Simulation summary

[PBEsol] rhombohedral BaTiO3 [R3m] (remark: doubtful: it includes the strain energy of another functional's geometry): total energy with respect to the P4mm structure = -1.36 meV atom⁻¹
[PBEsol+D3(BJ)] Ga7AlN8 [P3m1], -1% biaxial strain in the (0001) plane: computed lowest direct band-gap energy E_dir = 2.203 eV
[WC] Bi2AlFeO6 [R3, No. 146], uniaxial [0001] strain of +3%, laterally clamped (remark: not the ground state): maximum local spin moment = 3.698 μB, strain energy = 5.987 meV atom⁻¹, uniaxial stress σ (positive in tension) = 5.186 GPa
[LDA] InScZnO4 [R3m], at 12 GPa: conduction-band effective mass = 0.28 m_0
[PBEsol] rocksalt silver(I) fluoride [Fm-3m, No. 225], (110) plane strained biaxially by -0.5% (remark: doubtful): density of states N(E) averaged over approximately EF ± 0.2 eV = 0.218 states/eV per atom
[PET-OMat-S (machine-learned potential)] PbTiO3 [R3m]: atomic volume = 12.9 Å3/atom; vs experiment: PbTiO3 (P4mm): volume = 12.68 Å³/atom (298 K, diffraction)
[PBE] Li4CaHgSn2 [R-3m, No. 166]: atomic volume = 21.0 Å3/atom
[WC] Ba2InNbO6 [P4/mmm]: orientationally averaged effective hole mass (harmonic average) = 0.644 m_0
[WC] zirconium mononitride [P63/mmc, No. 194]: density of states N(E) averaged over approximately EF ± 0.2 eV = 0.265 states/eV per atom
[TPSS] rocksalt strontium sulphide: computed bandgap energy = 2.62 eV; vs experiment: band gap = 4.32 eV (an indirect gap, at an unstated temperature)
[LDA] Ge2Ni2O5 [P-3m1]: computed bandgap energy = 0.00 eV
[HSE06] ZnSnO2 [P4mm, No. 99]: computed bandgap energy = 2.23 eV
[PW91] GeBi2Te4, sheet: ionization energy = 5.31 eV
[PBEsol] Zn6SeTe5 [P-3m1]: E_form = -0.19 eV atom⁻¹
[PBEsol] HfZr [R-3m]: density of states N(E) averaged over approximately EF ± 0.2 eV = 1.439 states/eV per atom, ⟨vF⟩ = 4.743 10⁵ m/s, shear modulus (VRH average) = 37.87 GPa, modulus of elasticity (Hill average) = 101.2 GPa, total energy with respect to the P-6m2 structure = 52.21 meV atom⁻¹, ν_VRH = 0.336
[PBE] HfGe2SiO8 [Imm2, No. 44], at a pressure of 4 GPa: conduction-band effective mass = 0.31 m_0
[GFN1-xTB (tight binding)] Ga3PAs2 [P3m1, No. 156], +1.5% biaxial strain in (0001), no Poisson relaxation: lowest optical-branch frequency at the BZ center (negative for an imaginary mode) = 47.69 1/cm
[PBEsol] MgCdHgTe3 [P3m1]: stiffness matrix element C33 = 62.42 GPa, stiffness matrix element C44 = 11.09 GPa, ν_VRH = 0.352, speed of sound (longitudinal, polycrystalline) = 3.132 km/s, S-wave velocity of the polycrystalline material = 1.496 km/s, elastic Debye temperature θD = 154.4 K
[rigid-ion Morse (force field)] GeSi2O6 [C2, No. 5], (001) plane strained biaxially by +1%: atomic volume = 14.0 Å3/atom
[PBE] Sc2LaAlO6 [R3]: orientationally averaged effective hole mass (harmonic average) = 2.196 m_0
[PBEsol] Ba2TiNbO6 [P4/mmm, No. 123]: density of states N(E) averaged over approximately EF ± 0.2 eV = 0.219 states/eV per atom
[PBE] ordered Mg0.75Zn0.25O [Imm2, No. 44], uniaxial [100] strain of +2%, laterally clamped: computed bandgap energy = 2.31 eV
[r2SCAN] nickel(II) tungstate [P2/c, No. 13]: conduction-band effective mass = 1.02 m_0
[PBE] ordered Ba0.5Ca0.5RuO3 [P4/mmm, No. 123], lattice parameters set to BaCaZr2O6 values: density of states N(E) averaged over approximately EF ± 0.2 eV = 0.356 states/eV per atom, spin polarization near the Fermi level = -26.77 %, maximum local spin moment = 1.690 μB